DFT results

Task: estimate the HSE06 result for rhombohedral RuPt₄ (R-3m, #166).
Answer: atomic volume 14.7 Å³/atom

Q: What does r2SCAN+D4 give for tetragonal Na₂MgSiSe₄ (I-42m, #121)?
A: The atomic volume is 22.9 Å³/atom.

When Ti2Pd (I4/mmm) is measured, the volume is 16.00 Å³/atom (diffraction).
Task: estimate the MS-B86bl result for tetragonal Ti₂Pd (P4/nmm, #129).
Answer: atomic volume 16.4 Å³/atom

Q: What does rVV10 give for hexagonal krypton (Kr) (P6₃/mmc, #194) (at p = 3 GPa)?
A: The atomic volume is 33.1 Å³/atom.

Q: What does SG4 give for tetragonal MgAuCu₂ (I4/mmm, #139)?
A: The atomic volume is 14.2 Å³/atom.

Q: What does r2SCAN+rVV10 give for rhombohedral CoPt₂NiSi₂ (R3m, #160) (ε_biax = -0.75% in the (0001) plane)?
A: The atomic volume is 13.5 Å³/atom.

Task: estimate the PBEsol result for tetragonal BaRh₂GaAs (I4mm, #107).
Answer: atomic volume 20.4 Å³/atom

Q: What does r2SCAN give for tetragonal WPdNi₂Ge₂ (P4mm, #99)?
A: The atomic volume is 13.6 Å³/atom.

Q: What does r2SCAN give for Ti4AlSb (P-1)?
A: The atomic volume is 17.3 Å³/atom.

Q: What does vdW-DF-C09 give for LiSnSb (P3m1) (remark: doubtful: it relaxed to a cell whose proportions differ from the given one's by over 8%)?
A: The atomic volume is 26.5 Å³/atom.

Q: What does MS-B86bl give for hexagonal Ta₄SnC₂P (P-6m2, #187)?
A: The atomic volume is 14.5 Å³/atom.

Q: What does TM give for cubic MgIr₂In (Fm-3m, #225)?
A: The atomic volume is 15.6 Å³/atom.